When NaLi₃H₈N₄ (#5) (P = 1.5 GPa) is calculated with DFT (r2SCAN), the electron effective mass is 0.53 m_e. When cubic antiperovskite Ca₃PbO (uniaxially strained by +2% along [110], zero transverse strain) is calculated with r2SCAN+rVV10, the energy relative to the unstrained cell is 3.667 meV/atom and the uniaxial stress, positive in tension is 2.424 GPa. When nickel hexathiohypodiphosphate (#12) is calculated with DFT-LDA, the largest spin moment on one atom is 0.890 μB. Experiment gives NiPS3 (C2/m) an ordered moment of 1.05 μB (monoclinic layered honeycomb, for Ni, quoted from earlier experiment). We ran hybrid DFT (HSE06) on a nanosheet of tungsten(IV) sulfide (biaxial strain ε∥ = -1%) and found that its calculated band gap is 2.55 eV. When Ru (Fm-3m) is calculated with DFT (r2SCAN), the bulk modulus is 333 GPa. In experiments on Ru (P63/mmc), the bulk modulus is 316 GPa. We ran HSE06@PBE on a nanosheet of AgBiCl₄ (at the lattice parameters of NaBiCl₄) and found that its electron affinity is 4.34 eV. We ran hybrid DFT (HSE06) on antifluorite dimagnesium germanide (#225) and found that its calculated band gap is 0.54 eV. Experimentally, it has a band gap of 0.54 eV (antifluorite, 298 K). We ran DFT (PBEsol) on YAgOSe (#160) (at the lattice parameters of YAgOTe) and found that its mean distance to the nearest neighbour is 2.459 Å and its mean distance from the Se site to its 3 nearest neighbours is 2.609 Å. We ran DFT (PBEsol) on ScInAl₂N₄ (#6) and found that its lattice constant a is 5.136 Å, its lattice constant b is 3.292 Å, its lattice constant c is 5.875 Å, its density is 4.510 g/cm³, its mean distance to the nearest neighbour is 1.944 Å and its β of the conventional cell is 90.20 °. When TiNbSi₄ (#22) is calculated with DFT-LDA, the volume is 13.9 Å³/atom. We ran revTPSS on FePd6Au (P4/mmm) and found that its magnetic moment is 0.63 μB/atom. When HfCr2Pd9 (I4/mmm) is calculated with DFT (PBE), the largest spin moment on one atom is 3.120 μB.